DFT results

Experiment gives Ir (Fm-3m) a C44 of 270 GPa (0 K), a Poisson's ratio of 0.26, a longitudinal speed of sound of 5.32 km/s (polycrystal) and a transverse speed of sound of 3050 m/s (fcc). Experiment gives Ir (Fm-3m) a product of resistivity and mean free path of 3.8 10⁻¹⁶ Ω m² (film, 295 K, by Fuchs' model, Fuchs-Sondheimer fit of resistivity against thickness). r²SCAN gives fcc Ir (space group Fm$\bar{3}$m) a C$_{44}$ of 280.4 GPa, an unscreened plasma energy averaged over polarisation directions of 10.79 eV, a ⟨ρλ⟩ (orientational average) of 3.729 10⁻¹⁶ Ω m², a ν$_{H}$ of 0.235, a longitudinal wave velocity of the polycrystalline aggregate of 5.588 km s⁻¹ and a transverse sound velocity v$_{t}$ of the polycrystalline aggregate of 3.289 km s⁻¹.

When GeO2 (rutile, P42/mnm) is measured, the band gap is 4.68 eV. GGA-PBEsol predicts that GeO$_{2}$ (space group I4$_{1}$/amd) has a calculated minimum direct band gap of 2.905 eV.

As measured, GaCl3 (C2/m) has a volume of 29.31 Å³/atom (diffraction). PET-OMAD-S (machine-learned potential) predicts that GaCl3 (space group R-3c) has a volume of 20.9 Å³ per atom.

GGA-PBEsol gives Ca2Sb (space group I4/mmm) a bulk elastic modulus of 38 GPa.

GGA-PBEsol gives In2NAs (space group P-4m2) (remark: without LO-TO splitting) an ω$_{max}$(Γ) of 404 cm⁻¹.

PBE+D3(BJ) gives K$_{4}$ICl$_{3}$ (space group Pm$\bar{3}$m) (remark: doubtful: it includes the strain energy of another functional's geometry) an E$_{mix}$ (ref. KCl and KI, both Fm$\bar{3}$m) of 46.58 meV atom⁻¹.

In the lab, TiN (Fm-3m) at ambient pressure shows a volume of 9.49 Å³/atom (diffraction). GGA-PBE predicts that delta-TiN (at p = 6 GPa) has a volume of 9.4 Å³ per atom.

PET-OMat-S (machine-learned potential) predicts that spinel CdAl$_{2}$O$_{4}$ has a longitudinal wave velocity of the polycrystalline aggregate of 7.410 km s⁻¹, a transverse sound velocity v$_{t}$ of the polycrystalline aggregate of 3.796 km s⁻¹ and a Debye temperature Θ$_{D}$ from the average sound velocity of 571.3 K.

Measurements on BP (zincblende, F-43m) at ambient pressure find an electron mass of 0.67 m_e (300 K). GGA-PBE predicts that cubic BP (at p = 4 GPa) has an average electron effective mass of 0.31 m₀.

r²SCAN gives Hf$_{2}$TiC$_{2}$N (space group P$\bar{3}$m1) (remark: doubtful: it includes the strain energy of another functional's geometry) a ΔE$_{f}$ of -1.45 eV atom⁻¹.

PET-OMAD-S (machine-learned potential) predicts that ZnSiN2 (space group P3m1) (-1% biaxial strain in the (10-10) plane) has a strain energy of 2.434 meV atom⁻¹ and a half-trace of the in-plane stress tensor (compression negative) of -3.852 GPa.

Experiment gives HgTe (F-43m) a longitudinal speed of sound of 2.76 km/s (298 K) and a Debye temperature of 147.5 K. GGA-PBEsol predicts that zinc-blende HgTe has a longitudinal wave velocity of the polycrystalline aggregate of 2.781 km s⁻¹, a transverse sound velocity v$_{t}$ of the polycrystalline aggregate of 1.346 km s⁻¹ and a Debye temperature Θ$_{D}$ from the average sound velocity of 138.2 K.

r2SCAN+rVV10 predicts that PdRh$_{3}$ (space group Pm$\bar{3}$m) has a D(E) averaged from about 0.4 eV below to about 0.4 eV above E$_{F}$ of 1.626 states/eV per atom and a ΔH$_{mix}$ from the Fm$\bar{3}$m end members Pd and Rh of 101.3 meV atom⁻¹.

GGA-PBEsol gives half-Heusler HfPtGe (space group F-43m) (+2.4% uniaxial strain along [001]) a bulk elastic modulus of 160 GPa.

GGA-PBEsol gives SrPd$_{5}$ (space group P6/mmm) (lattice fixed to that of SrAg$_{5}$) a mean nearest-neighbor separation of 2.878 angstrom and a Pd-site bond distance averaged over the first neighbor shell of 2.806 angstrom.

optB88-vdW predicts that alpha-Pt$_{2}$Si (at p = 2.5 GPa) has a calculated bandgap of 0.00 eV.

revPBE gives TaNbN$_{2}$ (space group P$\bar{6}$m2) (periodic 1/1 multilayer) a D(E) averaged from about 0.4 eV below to about 0.4 eV above E$_{F}$ of 0.092 states/eV per atom.

When Ta (Im-3m) is measured, the density is 16500 kg/m³ (293 K) and a = 3.306 Å (bcc, 293 K). GGA-PBEsol predicts that Ta (space group Im$\bar{3}$m) has a density ρ of 17.03 g/cm³, a mean nearest-neighbor separation of 2.841 angstrom, a lattice constant a of 3.280 angstrom and an average distance d$_{avg}$ from Ta to the 8 nearest atoms of 2.841 angstrom.

DFT-LDA predicts that hexagonal NiTe has a D(E) averaged from about 0.2 eV below to about 0.2 eV above E$_{F}$ of 0.611 states/eV per atom and a Fermi-surface average of v$_{F}$ of 4.824 10⁵ m/s.

Experimentally, unstrained AlH3 (R-3c) has an optical gap of 3.72 eV (powder, UV-vis diffuse reflectance absorption edge). PBE0 predicts that AlH$_{3}$ (space group R$\bar{3}$c) (ε$_{biax}$ = -1% in the (10$\bar{1}$0) plane) has a calculated minimum direct band gap of 4.764 eV.

In experiments on LiI (P63mc), the optical gap is 6.12 eV (film, exciton spectrum). HSE06@PBE predicts that LiI (space group P6$_{3}$mc) ([11$\bar{2}$0], [0001] shear strain component = +3%) has a calculated bandgap of 5.27 eV.

When unstrained CdTe (F-43m) is measured, the band gap is 1.56 eV (0 K). HSE gives sphalerite-type CdTe (ε$_{biax}$ = +0.75% in the (111) plane) a calculated minimum direct band gap of 1.355 eV.

GGA-PBEsol predicts that YScAl$_{2}$N$_{4}$ (space group R$\bar{3}$m) (remark: without LO-TO splitting) has an ω$_{max}$(Γ) of 710 cm⁻¹.

r²SCAN predicts that TaW$_{2}$MoC$_{4}$ (space group Pmm2) has a wavenumber of the lowest-lying optical phonon at the Brillouin zone centre (negative if imaginary) of 150.9 cm⁻¹.